Computed values

silver aluminum sulfide AgAl5S8 (F-43m), pressurized to 12 GPa; DFT (PBE); direction-averaged hole mass m_h (harmonic mean) 0.910 mₑ
magnesium metasilicate (MgSiO3) (Cm); PBEsol+D3(BJ); theoretical E_g 1.31 eV; vs experiment: MgSiO3 (enstatite, Pbca): band gap 8.8 eV (300 K, normal-incidence specular reflectance)
hafnium niobium oxide Hf3Nb2O10 (I4/mmm), (001) in-plane biaxial strain of +2.4%, no out-of-plane cell relaxation; r2SCAN+rVV10 (remark: doubtful: the average over energy may be far from the value at the Fermi level itself, and can even change the other way); electronic density of states near the Fermi level (within about 0.4 eV) 0.541 states/eV per atom
gallia (Ga2O3) (Cc); HSE06@PBE; theoretical E_g 4.31 eV; vs experiment: Ga2O3 (β): band gap 4.6 eV (bulk sample, REELS)
Al3P2As (Pmm2), +1.2% shear, axes [001] and [100]; PET-MAD-S 1.6 (machine-learned potential) (remark: without LO-TO splitting); top zone-centre optical mode 461 cm⁻¹
lanthanum bismuth aluminum oxide LaBiAl2O6 (R32); DFT (r2SCAN); direction-averaged hole mass m_h (harmonic mean) 1.817 mₑ
W3Ni intermetallic (Pm-3m); MACE-MPA-0 (machine-learned potential); Hill-averaged shear modulus G_H 74.50 GPa; polycrystalline Young's modulus (Hill) 205.7 GPa; stiffness matrix element C11 349.3 GPa; stiffness matrix element C12 254.8 GPa; stiffness matrix element C44 101.0 GPa; Poisson's ratio (Voigt–Reuss–Hill average) 0.380
ZnBi2SnO6 (Cm); r2SCAN+rVV10; direction-averaged hole mass m_h (harmonic mean) 1.139 mₑ
L1₁-ordered CuPt; PW91; ΔE_f -0.16 eV/atom
Al2AsSb (R3m), -1% (11-20) biaxial strain; CHGNet 0.3.0 (machine-learned potential) (remark: without LO-TO splitting); top zone-centre optical mode 272 cm⁻¹
calcium manganese antimonide CaMn2Sb2 (P-3m1), -1.6% (0001) biaxial strain; DFT (r2SCAN); volume 25.9 Å³ per atom
Ca4NSbBr2 (I-4m2); DFT (PBEsol); theoretical lowest direct band-gap energy E_dir 1.466 eV
zirconium hafnium oxide ZrHf3O8 (P2/m); DFT (PBEsol); theoretical lowest direct band-gap energy E_dir 3.733 eV
scandium arsenide (ScAs) (Fm-3m), at the lattice parameters of ScP; DFT (PBE); mean nearest-neighbour (NN) spacing 2.655 angstrom; As-site bond length averaged over the 6 nearest neighbours 2.655 angstrom
NbW intermetallic (Cmmm); DFT (PBEsol); volume 16.4 Å³ per atom
GaAl4As5 (Imm2), +0.5% uniaxial strain along [001]; DFT (LDA); total energy per atom referenced to zero strain 0.125 meV per atom; uniaxial stress σ (positive in tension) 0.379 GPa
aluminium tantalate (AlTaO4) (I41/a); DFT (PBE); relative total energy (P2/c phase taken as zero) 53.58 meV per atom
CdAgCu intermetallic (Imma), -2% (010) biaxial strain; DFT (PBEsol); theoretical E_g 0.00 eV
yttrium gallium nitride Y3Ga2N5 (C2/m); PET-MAD-S 1.6 (machine-learned potential); softest optical mode frequency at q = 0 (negative if unstable) -252.1 cm⁻¹
gallium(III) arsenide (GaAs) (F-43m), at the lattice parameters of GaP; hybrid DFT (HSE06); theoretical E_g 1.90 eV; vs experiment: unstrained GaAs (cubic, F-43m): band gap 1.35 eV
MoSeTe (Pm), -0.8% (001) biaxial strain; vdW-DF-C09 (remark: doubtful); direction-averaged hole mass m_h (harmonic mean) 2.551 mₑ
Zn2SbTaAs4 (Pmm2); DFT (PBEsol) (remark: without LO-TO splitting); top zone-centre optical mode 270 cm⁻¹
potassium tellurite (K2TeO3) (P-3), -4.5% (0001) biaxial strain; DFT (PBEsol); volume 18.7 Å³ per atom; vs experiment: unstrained K2TeO3 (P-3): volume 20.11 Å³/atom (diffraction)
InGaAl2Se6 (R3); DFT (PBE) (remark: doubtful: it includes the strain energy of another functional's geometry); ΔE_f -0.59 eV/atom
barium lead tin oxide Ba2PbSnO6 (P4/mmm), +3% (001) biaxial strain; PET-OMAD-S (machine-learned potential); volume 15.6 Å³ per atom
TiSiN2O (Cc), +1% [001] uniaxial strain; DFT (PBEsol); maximum first-shell Ti–neighbour separation r_max 1.931 angstrom; strain averaged over the two transverse directions -0.281 %
TiO2 (Fd-3m), +2.25% biaxial strain in the (001) plane, other dimensions held; GW (G0W0@PBE); theoretical E_g 5.37 eV; vs experiment: unstrained TiO2 (phase not stated): band gap 3.0 eV (bulk)
Gd2NdAl12 intermetallic (Immm); PBE+U; volume 20.4 Å³ per atom
indium gallium selenide In2GaSe3, two-dimensional crystal, uniaxial strain of +1% parallel to the shortest primitive vector, no Poisson relaxation; DFT (PBEsol); average electron effective mass 0.17 mₑ
boron nitride (BN) (F-43m), +3% [111] uniaxial strain; DFT (PBEsol); softest optical mode frequency at q = 0 (negative if unstable) 957.0 cm⁻¹
chromium niobate (CrNbO4) (Cmmm); DFT (PBEsol); volume 10.6 Å³ per atom
ZnCd5S3Se3 (P3m1), -0.5% (0001) biaxial strain; DFT (r2SCAN); volume 26.0 Å³ per atom